DFT results

| formula | space group | case | experimental value | theory | remark | result |
|---|---|---|---|---|---|---|
| (010)-oriented TiVO4 surface | No. 7 | 9.1 Å thick film | - | PBE | - | electron affinity 5.27 eV |
| ReO3 | No. 182 | tantalum substitutional on rhenium (Ta(Re)), doped at 1 in 6, biaxially strained by +1.5% in the (0001) plane | - | PBE+U | - | density of states within about 0.4 eV of the Fermi level 0.253 states/eV per atom |
| (111)-oriented CaF2-type CoSi2 surface | - | 9.3 Å thick film | - | PBE | - | surface energy 1.50 J/m² |
| (010)-oriented Na3Ag2Cl5 surface | No. 71 | 11.0 Å thick film | - | r2SCAN | - | surface energy 0.20 J/m² |
| alpha-GeSe | Pnma | - | band gap = 1.13 eV (single crystal, room-temperature absorption) | rev-vdW-DF2 | - | theoretical band gap 0.63 eV |
| NbWTe4 | No. 187 | neutral tellurium on the niobium site (Te(Nb)), 24-atom cell, chemical potentials of the pure elements | - | rev-vdW-DF2 | - | formation energy 2.89 eV |
| (111)-oriented Au surface | - | 11.7 Å thick film | - | PBE | - | density of states within about 0.2 eV of the Fermi level 0.301 states/eV per atom |
| Ru2SnSeS2 | No. 7 | - | - | PET-MAD-S 1.6 (machine-learned potential) | without LO-TO splitting | highest zone-center phonon frequency 456 cm⁻¹ |
| (100)-oriented t-ZrO2 surface | - | 5.4 Å thick film | - | PBE | - | ionization potential 4.95 eV |
| PdNb2Se3S3 | - | two-dimensional (2D) nanosheet | - | PBE | - | mean distance to the nearest neighbour 2.462 Å; height between the outermost atoms 3.788 Å; lattice constant a 3.333 Å; lattice constant b 18.62 Å; mean distance from S to its 3 nearest neighbours 2.474 Å; mean distance from Se to its 3 nearest neighbours 2.618 Å |
| Ti2Ni2PtSi | No. 11 | - | - | PET-OMat-S (machine-learned potential) | - | shear modulus (Hill average) 46.97 GPa; Young's modulus (Hill average) 129.0 GPa; highest zone-centre vibration of the computed cell 408.4 cm⁻¹; Poisson's ratio (Hill average) 0.374; longitudinal speed of sound in a polycrystal 5.201 km/s; transverse speed of sound in a polycrystal 2.336 km/s |
| (0001)-oriented TiGe surface | No. 194 | 10.1 Å thick film | - | PET-OMat-S (machine-learned potential) | - | surface energy 1.15 J/m² |